At the HSE06 level, LaF3 [Pmmn] shows a calculated bandgap energy of 9.18 eV. In the lab, LaF3 (P-3c1) shows a band gap of 9.7 eV.

At the HSE06 level, potassium magnesium phosphate (KMgPO4) [I-4] shows a calculated bandgap energy of 6.52 eV.

At the G0W0 with spin-orbit coupling level, ordered Hg0.25Cd0.75Te [P-43m] shows a calculated bandgap energy of 0.99 eV. In experiments on Hg0.25Cd0.75Te (alloy, F-43m), the optical gap is 1.03 eV (film, electrodeposited, annealed at 300 C, optical absorption).

At the PBEsol level, Na5Mg3Ti2S10 [C2/m] shows a calculated bandgap energy of 0.00 eV.

According to r²SCAN, Li4Co3H12 [Im-3m] has a calculated bandgap energy of 0.00 eV.

At the PBE level, Bi2AlS2Cl5 [P-1] shows a calculated bandgap energy of 1.49 eV.

According to r²SCAN, Gd2Zn6Ge3 [P-62m] has a calculated bandgap energy of 0.00 eV.

According to HSE06, LaPdSb [P63/mmc] has a calculated bandgap energy of 0.00 eV.

At the DD-r²SCANH with spin-orbit coupling level, Ta3O7F [Cmmm] shows a calculated bandgap energy of 4.06 eV.

According to PBE+U, Rb2Mn2O3(SeO3)2 [R3m] has a calculated bandgap energy of 1.47 eV.

At the HSE06 level, chalcopyrite lithium gallium selenide shows a calculated bandgap energy of 3.06 eV. In experiments on it, the band gap is 3.3 eV (powder, diffuse reflectance).

At the r²SCAN level, Ba2NbO3(BO3) [R3m] shows a calculated bandgap energy of 4.37 eV.

According to r²SCAN+rVV10, Li2SrCl4 [I-42m] has a calculated bandgap energy of 5.42 eV.

At the r²SCAN level, CoBe3 [P63/mmc] shows a calculated bandgap energy of 0.00 eV.

At the r²SCAN level, Y2Fe14Co3 [R-3m] shows a calculated bandgap energy of 0.00 eV.

At the HSE06 level, Ca2HfO4 [Pbam] shows a calculated bandgap energy of 5.47 eV.

At the DD-RSH-CAM with spin-orbit coupling level, Ag2In2GeSe6 [Cc] shows a calculated bandgap energy of 1.70 eV. As measured, it has a band gap of 1.62 eV (100 K, optical absorption edge).

According to GW (G0W0 from HSE06), Rb7Br9 [P2/m] (start: HSE06) has a calculated bandgap energy of 5.28 eV.

At the HSE06 level, α-molybdenum trioxide shows a calculated bandgap energy of 3.29 eV. Measurements on MoO3 (Pnma) find an optical gap of 3.05 eV (approximate).

According to DD-r²SCANH with spin-orbit coupling, CsCuCdSe2 [I-4m2] has a calculated bandgap energy of 2.37 eV.

At the HSEsol level, Ca3SeS2 [I4/mmm] shows a calculated bandgap energy of 3.04 eV.

According to DD-r²SCANH with spin-orbit coupling, Cs2ScInF6 [Fm-3m] has a calculated bandgap energy of 6.71 eV.

According to PBE, FeBeB4 [F-43m] has a calculated bandgap energy of 0.00 eV.

At the r²SCAN+rVV10 level, CaTm2O4 [Fd-3m] (remark: 4f levels left out) shows a calculated bandgap energy of 4.69 eV.